According to DFT-LDA, VReS2Se2 [P-6m2] has a net magnetic moment μ of 0.00 μ_B/atom.
According to DFT (r2SCAN), TaPd3 [Pm-3m] has a volume per atom of 15.3 Å3/atom. Measurements on TaPd3 (I4/mmm) find a volume of 15.01 Å³/atom (diffraction).
According to DFT (PBEsol), AgCuSn [P3m1] has a volume per atom of 17.8 Å3/atom.
At the PW91 level, zinc-blende ZnS [F-43m] (at 3 GPa) shows a computed energy gap of 2.12 eV. As measured, ZnS (zinc blende, F-43m) at ambient pressure has a band gap of 3.7 eV.
At the DFT-LDA level, NaInW2O8 [P2] shows a total energy with respect to the P2/c configuration with 0% unlike-atom pairs of 0.561 meV atom⁻¹.
At the GFN1-xTB (tight binding) level, anatase titania [I41/amd] (under biaxial strain of -2.4% in the (001) plane) shows a ΔE vs. the undeformed cell of 8.079 meV atom⁻¹ and a mean biaxial stress (tension positive) of -5.280 GPa.
At the r2SCAN+rVV10+SOC level, elemental selenium [P3121] (pressure: 1.5 GPa) (remark: without LO-TO splitting) shows a top zone-centre optical mode of 216 1/cm. In the lab, Se (trigonal, P3121) at ambient pressure shows a highest zone-centre phonon of 233 cm⁻¹ (vibrational spectroscopy).
At the WC level, Li2Lu [Fd-3m] shows a lowest Γ-point phonon frequency excluding acoustic modes (imaginary reported as negative) of 86.16 1/cm.
According to GFN1-xTB (tight binding), B7N6As [I-4m2] has a computed energy gap of 0.00 eV.
According to SevenNet-0 (machine-learned potential), InAlAsBi [Pm] has a B_0 of 42 GPa.
According to revTPSS, BaCd2Sb2 [P-3m1] has an electronic density of states near the Fermi level (within about 0.2 eV) of 0.030 states/eV per atom.
At the DFT (PBEsol) level, Na6Cl5I [Cmmm] (+1.5% biaxial strain in the (001) plane) shows a CBM effective mass of 0.37 m₀.